{"formula": "Cr2GaAs", "sg": "P21", "xc": "r²SCAN", "computed bandgap [eV]": 0.0}
{"formula": "tetragonal Sr2MnCoO6", "sg": "P4/mmm, No. 123", "case": "-3% strain along the [110] axis, no transverse cell relaxation", "xc": "GGA-PBEsol", "DOS near EF (about ±0.2 eV) [states/eV per atom]": 0.615, "spin polarization P close to the Fermi level [%]": 4.94, "maximum local spin moment [Bohr magnetons]": 2.127, "strain energy [meV/atom]": 8.711, "uniaxial normal stress (compression negative) [GPa]": -8.864}
{"formula": "cubic CaOsS3", "sg": "Pm-3m, No. 221", "xc": "MACE-MPA-0 (machine-learned potential)", "lowest zone-center optical phonon frequency (negative if imaginary) [cm-1]": -204.8}
{"formula": "monoclinic GaAlO3", "sg": "Cm, No. 8", "case": "pressure: 6 GPa", "xc": "PBE0@PBE", "computed bandgap [eV]": 6.1, "observed": "GaAlO3 (alloy, R-3c): band gap = 6.45 eV (film, XPS energy-loss onset)"}
{"formula": "rhombohedral CuBiTe2", "sg": "R3m, No. 160", "xc": "GGA-PBEsol", "DOS near EF (about ±0.2 eV) [states/eV per atom]": 0.386, "avg. Fermi velocity vF [10⁵ m/s]": 4.191}
{"formula": "hexagonal CaCuSi", "sg": "P-62m, No. 189", "xc": "SevenNet-0 (machine-learned potential)", "stiffness matrix element C44 [GPa]": 38.81, "isotropic Poisson ratio (VRH)": 0.328, "longitudinal sound speed in the polycrystalline material [km s⁻¹]": 5.413, "polycrystalline transverse sound velocity [km s⁻¹]": 2.738, "ΘD (elastic) [K]": 344.2}
{"formula": "rocksalt AgCl", "sg": "Fm-3m, No. 225", "xc": "GFN1-xTB (tight binding)", "average volume per atom [Å^3/atom]": 22, "observed": "volume = 21.33 Å³/atom (diffraction)"}
{"formula": "β′-AgZn", "case": "+2% strain along the [111] axis, no transverse cell relaxation", "xc": "r²SCAN", "mean nearest-neighbour distance [Å]": 2.727, "minimum first-shell distance around Ag [Å]": 2.727, "maximum first-shell bond length around silver [Å]": 2.775}